orthorhombic SrNiO₂ in Cmcm, #63 was studied in rigid-ion Morse (force field) (remark: doubtful: it relaxed to a cell whose proportions differ from the given one's by over 8%), where its average volume per atom equals 14.7 Å³/atom. In experiments on it, the volume is 14.34 Å³/atom (diffraction).
A neutral V_Se center in cubic palladium diselenide (PdSe₂) in Pa3̄, #205 (Pd-rich limit, 24-atom supercell) was studied in GGA-PBEsol, where its defect formation energy equals 0.72 eV.
Within GGA-PBEsol, a (010) slab of orthorhombic NbMo₂ in Fmmm, #69 (9.0 Å slab) is found to have a calculated Eg of 0.00 eV.
A (001) slab of orthorhombic calcium chloride in Pnnm, #58 (6.2 Å slab) was studied in HSE, where its calculated minimum direct band gap equals 5.982 eV. Measurements on bulk CaCl2 (Pnnm) find a band gap of 10.5 eV (single crystal, XPS and quantum yield).
Within PET-OMAD-S (machine-learned potential), a (0001) slab of D024 HfPd₃ (7.0 Å slab) is found to have a surface energy γ of 1.73 J/m2.
monoclinic HfVSe₂Te₂ in Pm, #6 was studied in PBE+D3(BJ), where its cell parameter a equals 6.287 Å, its lattice parameter b equals 3.630 Å, its c equals 6.292 Å, its crystallographic density Dx equals 7.429 g/cm3, its mean nearest-neighbour (NN) spacing equals 2.616 Å and its β (conventional cell) equals 90.27 °.
A C_As center (site 2 of 5) in trigonal In₃Ga₃PAs₅ in P3m1, #156 (6.67% C-doped) was studied in PBE+D3(BJ) (remark: doubtful), where its net spin magnetization integrated over the cell equals 0.001 μB and its maximum site-projected spin moment equals 0.000 μB.
Within GGA-PBEsol, a (101̄0) slab of trigonal Mg₃Li₂Au in P3̄m1, #164 (8.0 Å slab) is found to have a DOS within ~0.2 eV of EF of 0.419 states/eV per atom.